* rhombohedral ordered Hf0.5Zr0.5O2 (R-3m, #166): r2SCAN (remark: doubtful: it includes the strain energy of another functional's geometry) formation energy -3.8 eV per atom
* wurtzite aluminium nitride, +1% [0001] uniaxial strain, lateral dimensions fixed: PBEsol computed smallest direct gap 4.077 eV; vs expt.: unstrained AlN (P63mc): band gap = 5.9 eV
* monoclinic SnZrS2Se2 (P2/m, #10): LDA computed band gap 0.0 eV
* trigonal CrMoN2 (P3m1, #156): PBE lattice constant a 5.616 Å, lattice constant c 5.401 Å, density 7.922 g/cm³, mean distance to the nearest neighbour 2.050 Å, shortest distance from Mo to its first shell of neighbours 2.053 Å, longest distance from Mo to its first shell of neighbours 2.186 Å
* orthorhombic Y3TaO7 (Cmcm, #63): PET-OMat-S+D3(BJ) (machine-learned potential) volume 13 Å³ per atom; vs expt.: Y3TaO7 (C2221): volume = 13.17 Å³/atom (diffraction)
* trigonal TaCrMoC3 (P3m1, #156): r2SCAN magnetic moment 0.3 μB per atom
* TiTaSi2 (P-6m2), -1.2% uniaxial strain along [001]: PBEsol lowest optical phonon at the zone centre (negative if imaginary) 133.8 cm⁻¹
* hexagonal zinc telluride (P6_3mc, #186): GLLB-SC computed band gap 1.8 eV; vs expt.: ZnTe (P63mc): band gap = 2.3 eV (nanostructure, micro-photoluminescence of single nanowires at room temperature)
* MnP-type NiSi (Pnma), +1.6% biaxial strain in the (001) plane: PBE lattice constant a 5.273 Å, lattice constant b 3.404 Å, lattice constant c 5.530 Å, density 5.807 g/cm³, mean distance to the nearest neighbour 2.300 Å, shortest distance from Ni to its first shell of neighbours 2.300 Å; vs expt.: NiSi (orthorhombic Pnma): a = 5.178, b = 3.331 Å (Pnma setting, powder XRD, on the paper's own axes); unstrained NiSi (B31 (MnP type), Pnma): density = 5.86 g/cm³
* Rb2MnF6 (Fm-3m): PBEsol (remark: doubtful) electron effective mass 8.31 electron masses
* cubic HfFe2 (Fd-3m, #227): PBEsol magnetic moment 1.0 μB per atom; vs expt.: saturation moment per atom = 1.12 μB (4.2 K, saturation magnetization)
* hexagonal ReCrS4 (P-6m2, #187): rVV10 density 5.882 g/cm³, mean distance to the nearest neighbour 2.377 Å, lattice constant a 3.126 Å, lattice constant c 12.23 Å, mean distance from the Re site to its 6 nearest neighbours 2.430 Å
* tetragonal ordered Cd0.5Hg0.5S (P-4m2, #115): PBEsol (remark: doubtful: the gap is so narrow that the bands may be inverted) hole mass (harmonic mean over directions) 0.089 m_e
* rhombohedral CdSnP2 (cadmium tin diphosphide) (R3m, #160), under uniaxial strain of -1.6% in the [1-100] direction: PET-MAD-S 1.6 (machine-learned potential) energy relative to the unstrained cell 1.263 meV/atom, uniaxial stress, positive in tension -0.965 GPa
* Sn3Ge5 (P-43m), on the lattice of Sn3Si5: PBE density of states at the Fermi level 0.029 states/eV per atom
* In2GaP3 (Imm2): HSE06@PBE computed smallest direct gap 1.785 eV
* Ba2CuSe3 (P-6): SevenNet-l3i5 (machine-learned potential) elastic constant C44 0.87 GPa, Poisson's ratio (Hill average) 0.459, longitudinal speed of sound in a polycrystal 2.715 km/s, transverse speed of sound in a polycrystal 0.750 km/s, elastic Debye temperature 74.65 K
* rhombohedral GaAl6As6P (R3m, #160): PBE volume 23 Å³ per atom
* monoclinic ordered CdSe0.25Te0.75 (Pm, #6): PBEsol shortest distance from Cd to another atom 2.646 Å
* trigonal MgI2O6 (P3, #143), (0001) plane strained biaxially by +0.8%: PET-OMAD-S+D3(BJ) (machine-learned potential) (remark: doubtful: it relaxed to a cell whose proportions differ from the given one's by over 8%) energy relative to the unstrained cell 0.537 meV/atom, mean in-plane stress, positive in tension 0.959 GPa
* ZrTe2 (zirconium(IV) telluride), freestanding sheet, uniaxial Δa/a0 = +0.5%, with a the shortest lattice vector: CHGNet 0.3.0 (machine-learned potential) (remark: without LO-TO splitting) highest zone-center phonon 122 cm⁻¹
* monoclinic MnFe7 (P2/m, #10), (001) plane strained biaxially by +3%: LDA magnetic moment 2.0 μB per atom
* InGaAlAs3 (P3m1): PBEsol density 4.917 g/cm³, mean distance to the nearest neighbour 2.479 Å, lattice constant a 4.110 Å, lattice constant c 10.07 Å, mean distance from the As site to its 4 nearest neighbours 2.519 Å
* antifluorite dimagnesium stannide (Fm-3m, #225): PET-OMAD-S (machine-learned potential) formation energy -0.2 eV per atom; vs expt.: formation enthalpy = -76.57 kJ/mol, or -0.2645 eV/atom (antifluorite, 300 K)
* wurtzite cadmium(II) telluride (P6_3mc, #186): SevenNet-0 (machine-learned potential) volume 36 Å³ per atom; vs expt.: CdTe (F-43m): volume = 34.01 Å³/atom (diffraction)
* orthorhombic GaAl2N3 (C222, #21), +3% (100) biaxial strain, out-of-plane dimension fixed: PBE0@PBE computed band gap 4.6 eV; vs expt.: GaAl2N3 (alloy, P63mc): band gap = 4.87 eV (film, optical transmittance and reflectance)
* tetragonal Na2TaVO6 (P4/mmm, #123): r2SCAN largest spin moment on one atom 0.000 μB
* cubic Li5BiO (F-43m, #216): PBE (remark: doubtful: the gap is so narrow that the bands may be inverted) electron effective mass 0.03 electron masses
* LuAuPF (R3m): optB88-vdW density of states within about 0.2 eV of the Fermi level 0.288 states/eV per atom, mean Fermi velocity 3.308 10⁵ m/s
* tetragonal FeCo2 (I4/mmm, #139): PBEsol magnetic moment 1.9 μB per atom
* orthorhombic Ti4CN3 (Pmmm, #47): PET-MAD-S 1.6 (machine-learned potential) volume 10 Å³ per atom
* alpha-sodium cobalt oxide, under uniaxial strain of +2% in the [1-100] direction: PBEsol lowest optical phonon at the zone centre (negative if imaginary) 194.6 cm⁻¹